| Crystal | Space group | Case | Method | Remark | Result | experiment |
|---|---|---|---|---|---|---|
| indium monosulfide | Pnnm | hole carriers | HSE06+SOC | - | (PF/τ)_max (300 K) 6.9 ×10¹⁰ W/(m K² s); (PF/τ)_max (600 K) 19 ×10¹⁰ W/(m K² s); (PF/τ)_max (900 K) 33 ×10¹⁰ W/(m K² s) | - |
| CaMg3Si4O12 | C2 | - | r2SCAN | signs depend on the cell's orientation | piezoelectric coefficient d34 -1.0 pC/N; piezoelectric coefficient d36 0.0 pC/N | - |
| GaAlF6 | R-3 | electrons | HSE06+SOC | - | (PF/τ)_max (300 K) 3.1 ×10¹⁰ W/(m K² s); (PF/τ)_max (600 K) 8.7 ×10¹⁰ W/(m K² s); (PF/τ)_max (900 K) 16 ×10¹⁰ W/(m K² s) | - |
| alpha-LiAlO2 | R-3m | at 300 K | r2SCAN | - | lattice thermal conductivity 24 W m-1 K-1; isotopically pure κph 25 W m-1 K-1; lattice thermal conductivity at a grain size of 100 nm 18 W m-1 K-1; lattice heat diffusivity 6.8 mm²/s; constant-volume heat capacity 3.50 MJ/(m³ K); heat-capacity-weighted anharmonic phonon linewidth as a percentage of frequency 1.4 | LiAlO2 (P41212): thermal conductivity = 13.5 W/(m K) (300 K, experimental value quoted from Ortiz et al.) |
| AgCd2GaS4 | I-42m | holes | r²SCAN+SOC | - | (PF/τ)_max (300 K) 20 ×10¹⁰ W/(m K² s); (PF/τ)_max (600 K) 38 ×10¹⁰ W/(m K² s); (PF/τ)_max (900 K) 47 ×10¹⁰ W/(m K² s) | - |
| BiCuOTe | P4/nmm | electrons | r²SCAN+SOC | The undoped crystal's own electrons and holes change the coefficient by 10 μV/K or more up to 10²⁰ per cm³ at 300 K, up to 10²⁰ at 600 K and up to 10²¹ at 900 K, and the second set's often at heavier doping and lower temperature too. Those values, of which some even have their sign reversed, hang on the overlap, and on giving electrons and holes the same relaxation time. r2SCAN can close a real gap. HSE06 gives these bands a gap of 0.20 eV | (PF/τ)_max (600 K, abs(S) ≥ 100 μV/K) 32 ×10¹⁰ W/(m K² s); (PF/τ)_max (900 K, abs(S) ≥ 100 μV/K) 49 ×10¹⁰ W/(m K² s) | - |
| CuSbAs2 | I-42d | at a temperature of 600 K | r²SCAN+rVV10 | - | frequency ω at which the normalized cumulative κL reaches 50% 42 1/cm; frequency ω at which the normalized cumulative κL reaches 90% 88 1/cm | - |
| CeTi2O6 | C2/c | - | r2SCAN | - | dNN(Ti–O) 1.88 Å; dNN(Ce–O) 2.23 Å | - |